Calculated properties

Calculations on scheelite-type F$_{4}$GdLi with BLYP (remark: in its own antiferromagnetic order) yield a total magnetic moment per atom of 0.00 μ_B/atom.
With r2SCAN, we obtain for CsCl-type NiTi a total magnetic moment per atom of 0.00 μ_B/atom.
Calculations on L12-ordered CoPt$_{3}$ with PBEsol yield a total magnetic moment per atom of 0.69 μ_B/atom. In experiments on CoPt3 (Pm-3m), the saturation moment per atom is 0.7 μB.
With PBE, we obtain for AlB2-type B$_{2}$Cr (remark: in its own antiferromagnetic order) a total magnetic moment per atom of 0.00 μ_B/atom.
Calculations on dhcp La with r²SCAN0 yield a total magnetic moment per atom of 0.00 μ_B/atom.
With r²SCANh, we obtain for cubanite (CuFe$_{2}$S$_{3}$) (Pnma) (remark: in its own antiferromagnetic order) a total magnetic moment per atom of 0.00 μ_B/atom.
With SCAN, we obtain for AsCeRh (Pnma) a total magnetic moment per atom of 0.00 μ_B/atom.
Calculations on CsCl-type HfRu with PBE yield a total magnetic moment per atom of 0.00 μ_B/atom.
With revPBE+D3, we obtain for CoBr2 (P-3m1) (remark: D3 may have made this false; in its own antiferromagnetic order) a total magnetic moment per atom of 0.00 μ_B/atom.
Calculations on GaMo4S8 (F-43m) with PBEsol yield a total magnetic moment per atom of 0.08 μ_B/atom.
With BLYP, we obtain for La$_{3}$Ni (Pnma) a total magnetic moment per atom of 0.00 μ_B/atom.
Calculations on face-centered cubic Ir with optB88-vdW yield a total magnetic moment per atom of 0.00 μ_B/atom.